Benchmark for C3H11ClNOP (P-1)

Volume. In the lab it is 9.91 Å³/atom (106 K, diffraction). Calculations give 9.65 Å³/atom with r2SCAN+rVV10.